Computed values

Formula & Symmetry & System & Theory & Remark & Atomic volume [Å3/atom] & expt. \\
\hline
Ti3NP & #140 & - & DFT-PBEsol & - & 13 & - \\
RePd7Pt & #44 & - & PET-OMat-S (machine-learned potential) & - & 15 & - \\
CdHg4Se3STe & #20 & ε_biax = +1% in the (010) plane & HSEsol & - & 29 & - \\
Pb2Mg2SSe3 & #156 & - & DFT-r2SCAN & - & 31 & - \\
KRb2Ag3O6 & #12 & C2/m ordering, 33% unlike pairs & DFT-r2SCAN & - & 17 & - \\
potassium uranate & #139 & - & DFT-PBEsol & - & 18 & volume 17.62 Å³/atom (diffraction) \\
Hf4Fe3Pt & #47 & spin-paired calculation & DFT-r2SCAN & - & 16 & - \\
Ba2VO3H & #71 & at p = 12 GPa & r²SCAN+rVV10 & - & 13 & - \\
C6H4FNO2 & #2 & at p = 1.5 GPa & r²SCAN+D3(BJ) & - & 9 & - \\
Cr2Ru3Al & #123 & - & DFT-PBEsol & - & 13 & - \\
Au2CdGeS3Te & Cm & - & DFT-HSE06 & - & 25 & - \\
TiPdCuIn & #216 & - & DFT (LDA) & - & 15 & - \\
Ag4SeF2 & #139 & - & vdW-DF-cx & - & 20 & - \\
Pt2Cu2Zn & #166 & - & PET-OMat-S (machine-learned potential) & - & 14 & - \\
HfZrN2 & #187 & P3m1 before relaxation & DFT-r2SCAN & - & 12 & - \\
Ca2Ir4CdSi3 & #115 & - & DFT-PBEsol & - & 17 & - \\
GdMn2Si2 & I4/mmm & +1.6% biaxial strain in the (001) plane & DFT-PBEsol & - & 16 & - \\
In2Ru & #123 & - & SevenNet-0 (machine-learned potential) & - & 22 & - \\
Mn6NiAs2 & #189 & - & DFT-PBEsol & doubtful & 13 & - \\
RuFeCoGa & P42/mmc & - & DFT-r2SCAN & - & 13 & - \\
WTiSi2 & #31 & ε_biax = -1.2% in the (010) plane & DFT-r2SCAN & - & 14 & - \\
Ir7Hg & Fm-3m & - & PET-MAD-S 1.6 (machine-learned potential) & - & 15 & - \\
AgTi7 & #225 & - & EAM (force field) & - & 18 & - \\
Zr4WGe3 & I4/mcm & - & DFT-r2SCAN & - & 18 & - \\
HfTi5C4 & #156 & - & DFT-r2SCAN & - & 13 & - \\
PtSnMoS6 & #156 & - & r²SCAN+rVV10 & - & 20 & - \\
Ga6AlAs6Sb & R3m & -3% biaxial strain in the (11-20) plane & PET-OMat-S+D3(BJ) (machine-learned potential) & - & 23 & - \\
In2Al5As4P3 & R3m & - & DFT-r2SCAN & - & 23 & - \\
TeAs2 & P-3m1 & at 0.5 GPa & r²SCAN+D4 & - & 25 & - \\
Ga3Al3N4P2 & #156 & - & DFT-PBEsol & - & 14 & - \\
LaLuAl2O6 & #123 & - & DFT-HSE06 & - & 10 & - \\
Hf3Pt2NiSi3 & #44 & - & DFT-PBEsol & - & 17 & - \\